How well do first-principles methods describe Dy2Si2O7 (P-1)?

Density. Calculations give 6.26 g/cm³ with DFT (r2SCAN). In the lab it is 6.09 g/cm³ (type B (triclinic), powder, X-ray density) and 6.06 g/cm³ (type B (triclinic), powder, 293 K, pycnometer).

Volume. Calculations give 11.89 Å³/atom with DFT (r2SCAN). Experiment gives 12.03 Å³/atom (293 K, diffraction).